Ba2ZnWO6 in Fm-3m by HSEsol -> high-frequency relative permittivity 4.38
kagome-staircase nickel orthovanadate by r²SCANh -> μ_spin(Ni) 1.68 Bohr magnetons [experimental value: ordered moment = 2.28 μB (single crystal, for Ni, 0.1 K, single-crystal neutron diffraction)]
β-NaFeO2-type lithium indium disulfide by HSE06+D3 -> heat of formation -1.10 eV per atom
kagome CsTi₃Bi₅ by PBE+D3 -> volume 29.3 Å³/atom
monoclinic MoO2 in P21/c by r²SCAN0 -> calculated min. direct gap 1.76 eV
ErFeO3 in Pnma by revPBE -> high-frequency relative permittivity 10.4
rock-salt NaBr in Fm-3m by r²SCAN+rVV10, Reuss's bound at 300 K -> bulk modulus 21 GPa [experimental value: bulk modulus = 19.9 GPa (298 K)]
antifluorite K2O in Fm-3m by SCAN -> calculated band gap 2.26 eV